DFT results

formula, symmetry, case, measured, method, remark, result
cubic ZrPbO3, #221, with the lattice vectors of BaZrO3, -, GGA-PBEsol, -, average distance from each atom to its closest neighbor 2.269 Å; ⟨d⟩ from the Pb site to its 12 NNs 2.963 Å
TaAlO4, #36, -1.5% axial strain in the [001] direction, -, GGA-PBE, doubtful, CBM effective mass 2.31 m_e
Al4Cu3Ti7, #99, biaxially strained by -3% in the (001) plane, -, GGA-PBE, -, lattice strain perpendicular to the (001) planes 3.358 %
V2GaN, P63/mmc, "+2% uniaxial strain along [0001], other dimensions held", -, GGA-PBE, -, average distance from each atom to its closest neighbor 2.193 Å; smallest first-neighbour distance of nitrogen 2.009 Å; longest N bond length in the first coordination shell 2.009 Å
ordered Ga0.5Al0.5As, #156, -, -, GFN1-xTB (tight binding), -, mean atomic volume 23 Å³ per atom
Co2RuMnGe2, #164, -, -, GGA-PBEsol, -, average DOS within approximately ±0.2 eV of the Fermi level 0.448 states/eV per atom; spin polarization near the Fermi level 71.08 %; largest on-site spin moment 3.100 Bohr magnetons
GaIn2Sc3N6, #12, -, -, GGA-PBE, -, directionally averaged hole effective mass (harmonic mean) 0.590 m_e
TaNbN2, Cm, -, -, PET-OMAD-S (machine-learned potential), -, mean atomic volume 11 Å³ per atom
ordered Ba0.5Sr0.5Sb2O6, #10, +1.5% axial strain in the [100] direction, -, MACE-MPA-0 (machine-learned potential), -, total energy per atom referenced to zero strain 1.713 meV atom⁻¹; uniaxial stress (tension positive) 2.352 GPa
MoTiN, #109, biaxially strained by -0.8% in the (001) plane, -, GGA-PBE, -, mean atomic volume 12 Å³ per atom
Ni2Pt2Co2CuMn, #123, -, -, MACE-MPA-0 (machine-learned potential), -, heat of formation -0.1 eV per atom
body-centered tetragonal ZnO, -, -, ZnO (P63mc): band gap 3.2 eV (300 K), GW (G₀W₀@PBE), -, calculated bandgap energy 1.7 eV
rock-salt MgS, Fm-3m, +1.8% shear strain between [001] and [110], unstrained MgS (Fm-3m): highest zone-centre phonon 240 cm⁻¹ (infrared spectroscopy), r²SCAN, without LO-TO splitting, highest Γ-point phonon frequency 237 cm^-1
ordered InP0.5As0.5, #160, -, -, PET-MAD-S 1.6 (machine-learned potential), -, heat of formation -0.4 eV per atom
ordered Mg0.75Cd0.25O, #8, -, -, MACE-MPA-0 (machine-learned potential), -, lowest optical-branch frequency at the BZ center (negative for an imaginary mode) 64.17 cm^-1
ordered Ba0.5Ca0.5ZrO3, #123, -, -, PET-OMAD-S (machine-learned potential), -, mean atomic volume 14 Å³ per atom
Mg3Hg3S5Se, P3m1, -, -, GGA-PBEsol, -, heat of formation -0.7 eV per atom
tetragonal PbTiO3, P4mm, -0.5% biaxial strain in the (001) plane, "unstrained PbTiO3 (P4mm): static permittivity 190 (ceramic, bulk)", GGA-PBE, -, total (electronic + ionic) dielectric constant 32
Fe2GeC4, #227, -, -, optB88-vdW, -, net magnetization 0.4 μ_B/atom
δ-SnAu, -, biaxially strained by -1.5% in the (11-20) plane, "unstrained SnAu (NiAs (B8) type, P63/mmc): a = 4.323, c = 5.523 Å (powder, X-ray diffraction); unstrained SnAu (δ, NiAs type, P63/mmc): density 11.74 g/cm³", GGA-PBEsol, -, lattice constant a 4.307 Å; length of lattice vector c 5.451 Å; density ρ 11.78 g/cm^3; average distance from each atom to its closest neighbor 2.786 Å; smallest first-neighbour distance of tin 2.846 Å; longest Sn bond length in the first coordination shell 2.858 Å
HfSSe, #12, at p = 4.5 GPa, -, PBE+D3(BJ), -, longest Hf bond length in the first coordination shell 2.632 Å; volume strain εV -9.124 %
Hf5AlSiC3, R3m, -, -, SevenNet-0 (machine-learned potential), -, lowest optical-branch frequency at the BZ center (negative for an imaginary mode) 41.23 cm^-1
CdCoB2, #38, at p = 5 GPa, -, GGA-PBEsol, -, longest Cd bond length in the first coordination shell 2.942 Å; volume strain εV -3.349 %
fcc Cu, -, -, bulk modulus 138 GPa (fcc), SevenNet-0 (machine-learned potential), -, bulk modulus B0 143 GPa
CaCu5-type Co5La, #191, -1% axial strain in the [1-100] direction, "unstrained Co5La (CaCu5 type, P6/mmm): a = 5.1, c = 3.968 Å, density 8.05 g/cm³", GGA-PBEsol, -, lattice constant a 4.914 Å; length of lattice vector c 3.946 Å; density ρ 8.659 g/cm^3; average distance from each atom to its closest neighbor 2.496 Å; smallest first-neighbour distance of cobalt 2.416 Å; longest Co bond length in the first coordination shell 2.485 Å
SnFe4Hf2C, #123, -, -, GGA-PBEsol, doubtful, average DOS within approximately ±0.2 eV of the Fermi level 0.235 states/eV per atom
CrAgP2Se6, -, "atomically thin sheet, +3.6% in-plane uniaxial strain perpendicular to the shortest lattice vector", -, LDA, -, net magnetization 0.3 μ_B/atom
ordered W0.5Mo0.5Te2, -, atomically thin sheet, -, HSE06@PBE, -, calculated bandgap energy 1.7 eV
cubic PbCsCl3, #221, -, -, GGA-PBEsol, -, CBM effective mass 0.24 m_e
ordered W0.5Mo0.5N, #12, -0.5% axial strain in the [010] direction, -, MACE-MPA-0 (machine-learned potential), -, total energy per atom referenced to zero strain 0.441 meV atom⁻¹; uniaxial stress (tension positive) -2.834 GPa
Cu2GaAlO4, P2/m, at 2.5 GPa, -, GGA-PBE, -, mean atomic volume 11 Å³ per atom
Mg4H7F, #38, -1.5% axial strain in the [010] direction, -, LDA, -, calculated Eg (direct) 4.385 eV